Computed values

Calculations on the (11$\bar{2}$0) surface of TiTaAlN (No. 187) (slab thickness = 7.5 Å) with r²SCAN yield a calculated band-gap energy of 0.0 eV. With r²SCAN, we obtain for the (100) surface of BaGa (No. 139) (slab thickness = 14.6 Å) a calculated band-gap energy of 0.0 eV. With r²SCAN, we obtain for the (110) surface of Ti$_3$Al$_7$ (No. 12) (slab thickness = 15.0 Å) a calculated band-gap energy of 0.0 eV. With HSE06, we obtain for the (110) surface of AgAl$_3$ (No. 129) (slab thickness = 8.1 Å) a calculated band-gap energy of 0.0 eV. With vdW-DF2, we obtain for MnCu$_4$S$_5$ (No. 82) a calculated band-gap energy of 0.0 eV. With AM05, we obtain for ordered Sc$_3$Te$_{0.5}$Se$_{0.5}$ (No. 38) a calculated band-gap energy of 0.0 eV. With r²SCAN, we obtain for Sc2Mo2BC2 (P1) a calculated band-gap energy of 0.0 eV. Calculations on a sheet of ordered Sn$_{0.5}$Ge$_{0.5}$Se (No. 14) (number of layers: 2) with HSE06 yield a calculated band-gap energy of 1.6 eV. Calculations on the (100) surface of CdSn$_4$Te$_5$ (No. 87) (slab thickness = 9.8 Å) with r²SCAN yield a calculated band-gap energy of 0.2 eV. With MS1, we obtain for the (001) surface of Sc$_2$InN (No. 63) (slab thickness = 4.5 Å) a calculated band-gap energy of 0.0 eV. With HSE06, we obtain for Ca$_2$MgRh$_3$ (No. 194) a calculated band-gap energy of 0.0 eV. Calculations on the (110) surface of ordered Ba$_{0.5}$Sr$_{0.25}$Ca$_{0.25}$ (No. 216) (slab thickness = 16.6 Å) with HSE06 yield a calculated band-gap energy of 0.0 eV. Calculations on the (100) surface of beta-NaFeO2-type lithium thioindate (slab thickness = 13.8 Å) with HISS yield a calculated band-gap energy of 3.3 eV. Measurements on bulk LiInS2 (Pna21) find a band gap of 3.54 eV (single crystal). Calculations on the (010) surface of CdZn$_2$Te$_3$ (No. 44) (slab thickness = 6.6 Å) with r2SCAN+D4 yield a calculated band-gap energy of 1.8 eV. With HSE06, we obtain for the (001) surface of orthorhombic bismuth manganite (slab thickness = 5.4 Å) a calculated band-gap energy of 1.9 eV. Experiment gives bulk BiMnO3 (monoclinic distorted perovskite, C2/c) a band gap of 0.9 eV (powder, soft X-ray emission and absorption). Calculations on Ca$_2$GdYLi$_4$Pb$_4$ (No. 12) with HSE06 yield a calculated band-gap energy of 0.0 eV.